First-principles data

We ran r2SCAN on strontium orthogermanate (Sr2GeO4) (Pna21, #33) and found that its hydrostatic charge constant (d_h) is 1.0 pC/N, its minimum principal converse piezoelectric coefficient d with the field along the polar axis is -6.2 pC/N, its largest shear component of the piezoelectric tensor d_ij is 13.4 pC/N and its largest squared coupling factor of the thickness-shear mode is 4.9 %.
We ran r2SCAN on RhSCl (P63mc, #186) and found that its ρ is 4.61 g/cm^3 and its crystal binding energy relative to isolated atoms is 4.00 eV/atom.
We ran r2SCAN on Ni2Cu7Zn7Al3 (R3m, #160) and found that its average volume per atom is 12.4 Å³/atom.
We ran r2SCAN on CsY(SO3)2 (Pa-3, #205) and found that its average volume per atom is 16.2 Å³/atom.
When Ba2AcNb7O17 (P2/m, #10) (wavelength: 555, thickness: 200) is calculated with r2SCAN, the CIE 1976 a,b chroma is 10, the solar absorptance of a flat surface is 70 %, the T_vis (daylight, 200 nm thick film) is 1 % and the reflectance difference between polarizations at 555 nm is 15 points.
When WRu2B5 (P-3m1) is calculated with r2SCAN, the formation enthalpy is -0.34 eV/atom.
When Se6Br2 (C2) is calculated with r2SCAN+rVV10, the ρ is 4.61 g/cm^3, the energy above the convex hull of competing phases is 36 meV/atom and the crystal binding energy relative to isolated atoms is 2.41 eV/atom.
We ran r2SCAN on Ca2Al7Si (P4mm, #99) and found that its net spin moment is 0.00 μ_B/atom.
We ran r2SCAN on BeGeO3 (Cc, #9) and found that its average volume per atom is 11.4 Å³/atom.
When Hg2P2Se6 (P-1, #2) is calculated with r2SCAN, the hole effective mass in the heaviest direction is 3.43 m0, the energy separation to the next band at the valence band maximum is 0.20 eV, the smallest vertical gap to the next band up among states near the conduction band edge is 0.35 eV, the smallest energy separation to the next band among states near the valence band maximum is 0.13 eV, the minimum in-plane hole effective mass (r2SCAN) is 0.31 m0 and the intralayer anisotropy factor of m_h* (largest/smallest, r2SCAN functional) is 7.2.
When Ti2MoCd (P4/mmm) is calculated with PBEsol with the coupling to phonons, the electronic heat capacity coefficient γ_el is 11.26 mJ/(mol K²).
When Na2SiH6 (P-3m1, #164) is calculated with r2SCAN, the ρ is 1.57 g/cm^3, the energy above the convex hull of competing phases is -4 meV/atom and the crystal binding energy relative to isolated atoms is 2.45 eV/atom.
We ran r2SCAN on Rh2SiP2 (P63/mmc, #194) and found that its formation enthalpy is -0.38 eV/atom.
We ran PBEsol on Zr2Tc (I4/mmm, #139) and found that its average volume per atom is 18.8 Å³/atom.
We ran PBEsol, harmonic on BaAl2Te4 (I422, #97) (element: Ba) and found that its PBEsol frequency of the lowest zone-center optical mode (imaginary shown as negative) is 27 cm⁻¹, its highest Γ-point phonon frequency without LO-TO splitting (PBEsol) is 343 cm⁻¹, its lowest phonon frequency at cell-doubling q-points (PBEsol, negative if imaginary) is 33 cm⁻¹, its GGA-PBEsol frequency of the leading phonon instability (negative, 0 if absent) is 0 cm⁻¹, its maximum phonon frequency (PBEsol) is 357 cm⁻¹ and its mean vibrational frequency calculated with the PBEsol functional is 141 cm⁻¹.
When Ga2GeO5 (C2/c, #15) is calculated with r2SCAN, the formation enthalpy is -1.96 eV/atom.
We ran r2SCAN on Sr2MgO2F2 (I4/mmm, #139) and found that its electronic part of the relative permittivity at the r²SCAN level is 2.78.
We ran r2SCAN on La2MgZrO6 (R-3, #148) and found that its ρ is 6.16 g/cm^3, its energy above the convex hull of competing phases is 24 meV/atom and its crystal binding energy relative to isolated atoms is 6.81 eV/atom.
We ran r2SCAN on barium trisulfide (BaS3) (P-421m, #113) and found that its average volume per atom is 25.2 Å³/atom. Experimentally, BaS3 (P21212) has a volume of 24.16 Å³/atom (diffraction).
We ran HSE06 on RbAgCl2 (Cmcm) and found that its calculated energy band gap is 3.68 eV.
When magnesium dimolybdate (MgMo2O7) (P21/c, #14) is calculated with r2SCAN, the average volume per atom is 15.8 Å³/atom. In experiments on it, the volume is 15.68 Å³/atom (diffraction).
When LiYCu2Ga2 (Cmmm, #65) is calculated with r2SCAN, the ρ is 6.33 g/cm^3, the energy above the convex hull of competing phases is 51 meV/atom, the crystal binding energy relative to isolated atoms is 3.58 eV/atom and the DOS at the Fermi level is 0.39 per eV per atom.
We ran PBEsol on LiCu9Zn7Al2 (R3m, #160) and found that its formation enthalpy is -0.14 eV/atom.
When Y4C4I3Br (Cm, #8) is calculated with r2SCAN+rVV10, the net spin moment is 0.00 μ_B/atom.